Calculated properties

1. monoclinic CaAlGeN3 in No. 9: r2SCAN+rVV10 mass per unit volume 4.03 g/cm3, energy relative to competing phases -9 meV per atom, energy of cohesion 5.22 eV per atom
2. tetragonal DyNbO4 (dysprosium orthoniobate) in No. 88: r²SCAN static dielectric constant 19; vs lab value: DyNbO4 (C2/c): static permittivity = 17.8 (ceramic, microwave frequency (GHz))
3. tetragonal WMo2O6 in No. 136: r2SCAN+U shear elastic modulus 79 GPa, Young's modulus (Y) 210 GPa
4. tetragonal LaIrSi3(100) slab in No. 107: r²SCAN WF 4.0 eV
5. orthorhombic K2NaTeSe2Cl in No. 38: r2SCAN+rVV10 total magnetic moment per atom 0.0 μB per atom
6. tetragonal LiCuIn2Te4 in No. 82, bands: hse06, direction: fastest, kelvin: 300, field: 100, length: 50, height: 0.5: ensemble Monte Carlo (on r2SCAN's valleys corrected by HSE06, with an input set by hand) (remark: with an input chosen by hand) peak electron drift velocity 1.22 10⁷ cm/s, field E at which electron v_d reaches 90% of v_max 10 kV/cm, threshold field E_th for peak electron velocity 14 kV/cm, relative decrease in electron velocity between the peak-velocity field and twice that field 25 %, v_drift (electrons, F = 100 kV/cm) 0.49 10⁷ cm/s, mean electron energy ⟨E⟩ (F = 100 kV/cm) 0.689 eV
7. W4ReN3 in P3m1: r²SCAN shear elastic modulus 203 GPa, Young's modulus (Y) 519 GPa
8. tetragonal ordered Cd0.5Zn0.5S in No. 115: r²SCAN mean atomic volume 22 Å³/atom
9. orthorhombic CaTa2Si4O14 in No. 26: r²SCAN bulk modulus B_0 79 GPa
10. orthorhombic Be2AsN3(010) slab in No. 44: r²SCAN VBM depth below vacuum 6.3 eV
11. monoclinic Cs4AgPO4 in No. 14: TASK calculated min. direct gap minus E_g (TASK mGGA) 0.13 eV
12. Zr3TaNi2 in Fd-3m: r²SCAN mass per unit volume 8.88 g/cm3, energy of cohesion 5.94 eV per atom, D(E_F) 1.034 per eV per atom
13. Ti3O5 in C2/m, no spin: r²SCAN mean atomic volume 11 Å³/atom; vs lab value: Ti3O5 (C2/m): volume = 10.93 Å³/atom (diffraction)
14. cubic HfTi2Mo(110) slab in No. 216: GGA-PBEsol WF 4.3 eV
15. AlGe2Si2As in Pmn21, temperature: 300: GGA-PBEsol κ_lat,c (300 K, BTE, PBEsol) 49.58 W/(m K)
16. orthorhombic ordered In0.8Ga0.2N(100) slab in No. 33: r2SCAN+rVV10 VBM depth below vacuum 5.3 eV
17. Be6Al6C3Se5S4 in P-4m2: r²SCAN mean sound velocity (Debye average) 4.91 km/s, maximum sound velocity over all directions 8.06 km/s, speed of the slowest acoustic mode in its slowest direction 3.58 km/s, characteristic acoustic impedance of the polycrystalline material 25.4 MRayl, minimum lattice thermal conductivity at 300 K (Cahill model) 1.17 W/(m K)
18. monoclinic Ga5Al10Sb8As7 in No. 5: r2SCAN+rVV10 ΔE_f -0.4 eV per atom
19. trigonal Sr2LaO3 in No. 164: r²SCAN photon-energy span of the optically clear window above the lowest-lying plasmon mode 0.32 eV, width of the spectral range with hyperbolic behavior 0.89 eV, chroma C* 42, lightness L* 44, a* value 39, b* value 15
20. BiTa3O9 in Pc, (100) surface: r²SCAN surface energy per unit area 0.9 J/m²
21. monoclinic Ba7PbMn6O20 in No. 8: r2SCAN+U mean atomic volume 14 Å³/atom
22. tetragonal NiPd3 in No. 139: r²SCAN mean atomic volume 14 Å³/atom
23. cubic CaCdSi in No. 216: HSE calculated bandgap energy 1.0 eV
24. trigonal Te4S in No. 154, temperature: 300, bands: hse06, carriers: electrons, doping: 19: phonons at Γ and the response to a field (r2SCAN+rVV10) static permittivity entered in the AMSET transport calculation 26.5, effective polar phonon energy 12 meV
25. tetragonal MgGeWO6 in No. 102, temperature: 300, mass of: W, mass: 48.0: Boltzmann equation in r2SCAN+U, with W's mass set to 48 directionally averaged κ_L at 300 K from the r2SCAN+U phonon BTE with one element's mass altered 11.87 W/(m K), phonon thermal conductivity κ_ph in the best heat-conducting direction at 300 K with the mass of one atomic species altered (Boltzmann transport, r2SCAN with a Hubbard U correction) 12.52 W/(m K), smallest principal value of the lattice thermal conductivity tensor at 300 K from the Boltzmann transport equation with r²SCAN+U and a modified mass for one element 10.56 W/(m K), ratio of highest to lowest directional lattice thermal conductivity at 300 K from the Boltzmann transport equation with r2SCAN+U and a modified atomic mass for one element 1.19, r2SCAN+U BTE mean phonon thermal conductivity κ_ph at 300 K with no isotope disorder and the mass of one element substituted 12.06 W/(m K), mean phonon Γ/ω at 300 K (r2SCAN+U BTE, atomic mass of one species altered) 1.60 %
26. Ge4Si5O18 in C2/c: r²SCAN total magnetic moment per atom 0.0 μB per atom
27. trigonal Cs5TlSc2(BO3)4 in No. 164: r²SCAN bulk modulus B_0 63 GPa
28. tetragonal SrLaAlO4 (lanthanum strontium aluminate) in No. 107, temperature: 300: Boltzmann equation in PET-MAD, on a structure that the potential relaxed and DFT didn't off-diagonal fraction κ_OD/κ_L at 300 K (phonon Boltzmann transport, MLFF) 5.00 %, relative contribution of four-phonon processes to the scattering of heat-carrying modes at 300 K, from the Boltzmann transport equation with a machine-learned potential 7.0 %, MLIP-BTE mean free path Λ_50 at 50% thermal conductivity accumulation at 300 K 29.4 nm, lattice thermal conductivity along the a axis at 300 K from the Boltzmann transport equation with a machine learning interatomic potential 8.94 W/(m K), κ_ph,b (300 K, MLIP + BTE) 8.94 W/(m K), κ_L along c at 300 K (MLIP-BTE) 5.33 W/(m K); vs lab value: SrLaAlO4 (I4/mmm): thermal conductivity = 6.1 W/(m K) (single crystal, Yb-doped laser crystal)
29. monoclinic Cs3Sc(BO3)2 in No. 14: r²SCAN calculated direct band gap 4.10 eV
30. cubic MnNi7 in No. 225: Meep, on r2SCAN contrast for dense lines and spaces on the mask 93.2 %, mask ΔBF between two pitches 14.1 nm
31. rhombohedral CdI in No. 160: r2SCAN+rVV10 calculated direct band gap 2.21 eV
32. orthorhombic LiNiO2 (lithium nickel dioxide) in No. 59: r2SCAN+U bulk modulus B_0 137 GPa